Calculated properties

crystal, space group, system, functional, remark, result, expt.
chalcopyrite copper gallium diselenide, No. 122, -, vdW-DF-cx, -, computed E_gap 0.09 eV, band gap 1.7 eV (chalcopyrite)
chalcopyrite CuGaTe2, I-42d, -, "r²SCAN+rVV10, at 300 K with vibrations", -, volume per atom 27.2 Å^3/atom, -
L12 Fe3Pt, No. 221, -, BLYP, -, length of lattice vector a 3.798 Å, a = 3.73 Å (L1_2 cubic)
Co2MnGe, Fm-3m, -, PBEsol, -, length of lattice vector a 5.653 Å, a = 5.744 Å (Cu2MnAl type)
As2O5, P212121, -, revPBE+D3, -, volume per atom 12.5 Å^3/atom, volume 12.07 Å³/atom (diffraction)
tetragonal lanthanum dicarbide, -, -, RPBE, -, volume per atom 17.6 Å^3/atom, volume 16.95 Å³/atom (diffraction)
rock-salt europium monoxide, -, -, RPBE, -, volume per atom 16.9 Å^3/atom, volume 17.01 Å³/atom (diffraction)
TlSe-type thallium monosulfide, -, -, r²SCAN+D3, -, length of lattice vector a 7.784 Å; lattice parameter c 6.861 Å, "a = 7.79, c = 6.79 Å (tetragonal)"
samarium chromite (SmCrO3), No. 62, -, optB86b-vdW, -, length of lattice vector a 5.531 Å; unit cell dimension b 7.626 Å; lattice parameter c 5.329 Å, "a = 5.488, b = 7.626, c = 5.354 Å (powder, X-ray diffraction, on the paper's own axes)"
wolframite-type manganese molybdate, -, -, B3LYP, in its own antiferromagnetic order, net magnetic moment μ 0.00 Bohr magnetons per atom, -
zirconium tin carbide MAX phase, -, -, r²SCAN, -, stiffness matrix element C33 253 GPa; stiffness matrix element C44 96.5 GPa; stiffness matrix element C66 85.4 GPa, -
alpha-zirconium, -, -, B3LYP, -, length of lattice vector a 3.274 Å; lattice parameter c 5.182 Å, "a = 3.231, c = 5.148 Å (α, hcp, 298 K)"
KBiSe2, No. 166, -, r²SCAN+rVV10, -, heat of formation -0.93 eV atom⁻¹, -
dibismuth trimolybdenum dodecaoxide (Bi2Mo3O12), No. 14, -, PBE, it relaxed far from the starting structure, volume per atom 15.3 Å^3/atom, "volume 14.13 Å³/atom (296 K, diffraction)"
pyrite-type osmium diselenide, -, -, vdW-DF2, -, volume per atom 20.1 Å^3/atom, volume 17.52 Å³/atom (diffraction)
chalcopyrite zinc germanium phosphide, No. 122, -, "rev-vdW-DF2, under hydrostatic pressure", -, K0 77 GPa, bulk modulus 79 GPa (energy-dispersive x-ray diffraction in a diamond anvil cell)
RbBi2, Fd-3m, -, RPBE, -, heat of formation -0.26 eV atom⁻¹, -
spinel CuRh2S4, -, -, r²SCAN+D4, -, net magnetic moment μ 0.00 Bohr magnetons per atom, -
pentaniobium trisilicide (Nb5Si3), No. 140, -, HSEsol, -, length of lattice vector a 6.517 Å; lattice parameter c 11.793 Å, "a = 6.57, c = 11.884 Å (α, tetragonal, Cr5B3 type)"
KOs2O6, Fd-3m, -, vdW-DF2, -, length of lattice vector a 10.339 Å, a = 10.099 Å (β-pyrochlore)
rock-salt rubidium bromide, -, structure from r2SCAN with the rVV10 vdW correction, G0W0 from r²SCAN, -, computed E_gap 7.40 eV, band gap 7.4 eV (rocksalt)
titanite-type CaSi2O5, -, -, r²SCAN, -, cohesion energy 6.32 eV atom⁻¹, -
Pb2MnO4, P-421c, -, BEEF-vdW, -, length of lattice vector a 13.141 Å; lattice parameter c 5.232 Å, "a = 12.773, c = 5.142 Å (diffraction)"
half-Heusler LiCdP, -, -, vdW-DF2, -, volume per atom 20.8 Å^3/atom, -
Ce7Ni3, No. 186, -, HSEsol, -, volume per atom 26.4 Å^3/atom, -
monoclinic tungsten trioxide, No. 14, -, B3LYP, -, computed smallest direct gap 3.03 eV, "smallest direct gap 3.5 eV (direct optical gap, photoelectrochemical)"
Rb2AgVS4, No. 70, -, HSE06+D3, -, computed E_gap 2.40 eV, -
K2SiO3, P21/c, -, rVV10, -, length of lattice vector a 6.278 Å; unit cell dimension b 12.772 Å; lattice parameter c 15.798 Å; unit-cell angle β 107.46 degrees, -
FeGe2, I4/mcm, -, PBEsol, -, m_spin(Fe) 1.28 μB, "ordered moment 1.2 μB (tetragonal Al2Cu type, for Fe)"
Ba4Ga4SnSe12, No. 114, -, BEEF-vdW, -, volume per atom 30.9 Å^3/atom, "volume 28.69 Å³/atom (153 K, diffraction)"
niobium tin carbide MAX phase, -, -, revPBE, -, rigidity modulus μ of the isotropic aggregate 78.7 GPa; orientation-averaged Young's modulus 202 GPa; aggregate Poisson's ratio 0.283; stiffness matrix element C11 250 GPa; stiffness matrix element C12 94.0 GPa; stiffness matrix element C13 117 GPa, Young's modulus 216 GPa (211 MAX phase)
PbCrO4, P21/c, -, vdW-DF2, -, length of lattice vector a 7.054 Å; unit cell dimension b 7.657 Å; lattice parameter c 8.956 Å; unit-cell angle β 127.24 degrees, "b = 7.434 Å (290 K, time-of-flight neutron powder diffraction, on the paper's own axes)"